Calculated properties

Compound, Space group, System, Functional, Average volume per atom [Å3/atom], experimental value
TaPt4Se10, C2/m, -, r2SCAN+rVV10, 22.3, -
C4H9Cl2F3O3PTeSb, P21/c, -, r2SCAN+D3(BJ)-ATM, 13.1, -
HfWO5, C2/m, -0.5% uniaxial strain along [001], PET-OMAD-S (machine-learned potential), 14.0, -
ordered LiAlSe0.5S1.5, P1, -, PET-OMAD-S (machine-learned potential), 20.3, -
Sc3SbSe2Te4, Pm, -, r2SCAN+D3(BJ), 28.5, -
ZrSe2, R-3m, -, rev-vdW-DF2, 26.0, -
Sn5S7, P-3m1, -1.6% biaxial strain in the (0001) plane, rev-vdW-DF2, 23.1, -
Y5NiSe4, I4/m, -, r²SCAN, 23.9, -
Pt, R-3m, -, PBEsol, 15.1, Pt (Fm-3m): volume 15.08 Å³/atom (diffraction)
Nb, Cccm, -, PBEsol, 17.9, Nb (Im-3m): volume 17.98 Å³/atom (diffraction)
SrMn2N3, Cmcm, -0.75% biaxial strain in the (010) plane, r²SCAN, 13.7, -
Ta2MoCrN4, P-6m2, -, HSE06, 9.7, -
MnB4, Immm, +1.5% biaxial strain in the (001) plane, PBEsol, 7.4, unstrained MnB4 (C2/m): volume 7.33 Å³/atom (diffraction)
V2Ni, I4/mmm, -, PBEsol, 12.2, -
Pb, Im-3m, +1% uniaxial strain along [001], MEAM (force field), 27.7, unstrained Pb (Fm-3m): volume 30.33 Å³/atom (diffraction)
FeCo7, Fm-3m, +2% biaxial strain in the (001) plane, MEAM (force field), 11.4, -